{"compound": "molybdenum sesquisulfide", "space_group": "P21/m", "system": "-1.2% equibiaxial strain in (100)", "method": "DFT (PBE)", "unit cell dimension a [angstrom]": 6.194, "b lattice parameter [angstrom]": 3.168, "unit-cell parameter c [angstrom]": 8.566, "density ρ [g cm⁻³]": 5.829, "average nearest-neighbor distance [angstrom]": 2.390, "minimum first-shell coordination distance d_min of Mo [angstrom]": 2.335, "experimental value": "unstrained Mo2S3 (P21/m): density = 5.9 g/cm³"}
{"compound": "Ag2Al2SeS3", "space_group": "C2", "system": "+1.5% biaxial strain in the (001) plane", "method": "DFT (PBEsol)", "unit cell dimension a [angstrom]": 12.15, "b lattice parameter [angstrom]": 5.742, "unit-cell parameter c [angstrom]": 5.643, "density ρ [g cm⁻³]": 4.255, "average nearest-neighbor distance [angstrom]": 2.348, "minimum first-shell coordination distance d_min of Ag [angstrom]": 2.504}
{"compound": "InTaPCl", "system": "isolated sheet", "method": "DFT (PBE)", "unit cell dimension a [angstrom]": 3.301, "average nearest-neighbor distance [angstrom]": 2.535, "geometric thickness (center to center of the outermost atoms) [angstrom]": 5.930, "minimum first-shell coordination distance d_min of P [angstrom]": 2.463, "first-shell P bond distance (max.) [angstrom]": 2.638}
{"compound": "Co2FeB", "space_group": "Pnma", "method": "DFT (PBE)", "unit cell dimension a [angstrom]": 5.259, "b lattice parameter [angstrom]": 6.571, "unit-cell parameter c [angstrom]": 4.406}
{"compound": "ordered Mg0.25Zn0.75O", "space_group": "Pmm2", "system": "+1.5% equibiaxial strain in (001)", "method": "DFT (PBE)", "unit cell dimension a [angstrom]": 3.326, "b lattice parameter [angstrom]": 6.635, "unit-cell parameter c [angstrom]": 4.500, "density ρ [g cm⁻³]": 4.756, "average nearest-neighbor distance [angstrom]": 1.999, "minimum first-shell coordination distance d_min of O [angstrom]": 1.986}
{"compound": "Ti2ScKO6", "space_group": "Pmm2", "method": "r2SCAN meta-GGA", "unit cell dimension a [angstrom]": 3.445, "b lattice parameter [angstrom]": 7.504, "unit-cell parameter c [angstrom]": 4.826, "density ρ [g cm⁻³]": 3.671, "average nearest-neighbor distance [angstrom]": 1.953}
{"compound": "Li2TaNbS6", "space_group": "R-3", "method": "DFT (PBEsol)", "unit cell dimension a [angstrom]": 6.217, "unit-cell parameter c [angstrom]": 16.52, "density ρ [g cm⁻³]": 4.325, "average nearest-neighbor distance [angstrom]": 2.430}
{"compound": "SrCaRuO4", "space_group": "I4mm", "method": "DFT (PBE)", "unit cell dimension a [angstrom]": 3.848, "unit-cell parameter c [angstrom]": 12.61, "density ρ [g cm⁻³]": 5.209, "average nearest-neighbor distance [angstrom]": 2.089}
{"compound": "BiSnBaNaO6", "space_group": "F-43m", "method": "DFT (PBE)", "unit cell dimension a [angstrom]": 8.402, "density ρ [g cm⁻³]": 6.539, "average nearest-neighbor distance [angstrom]": 2.261}
{"compound": "bixbyite gallium oxide", "system": "at 20 GPa", "method": "DFT (PBE)", "unit cell dimension a [angstrom]": 9.136, "density ρ [g cm⁻³]": 6.531, "average nearest-neighbor distance [angstrom]": 1.913, "minimum first-shell coordination distance d_min of O [angstrom]": 1.907, "first-shell O bond distance (max.) [angstrom]": 2.020, "volume change [%]": -8.630, "experimental value": "Ga2O3 (Ia-3): a = 9.255 Å (film, X-ray diffraction); Ga2O3 (alpha, R-3c) at ambient pressure: density = 6.44 g/cm³"}
{"compound": "CoMn2Li3O6", "space_group": "P1", "method": "PBE+U", "unit cell dimension a [angstrom]": 5.079, "b lattice parameter [angstrom]": 5.097, "unit-cell parameter c [angstrom]": 5.205}
{"compound": "Au2PbP2", "space_group": "Cmcm", "method": "DFT (PBE)", "unit cell dimension a [angstrom]": 3.317, "b lattice parameter [angstrom]": 11.53, "unit-cell parameter c [angstrom]": 11.33, "density ρ [g cm⁻³]": 10.16, "average nearest-neighbor distance [angstrom]": 2.424, "minimum first-shell coordination distance d_min of P [angstrom]": 2.234, "experimental value": "a = 3.236, b = 11.371, c = 11.218 Å (X-ray diffraction, on the paper's own axes)"}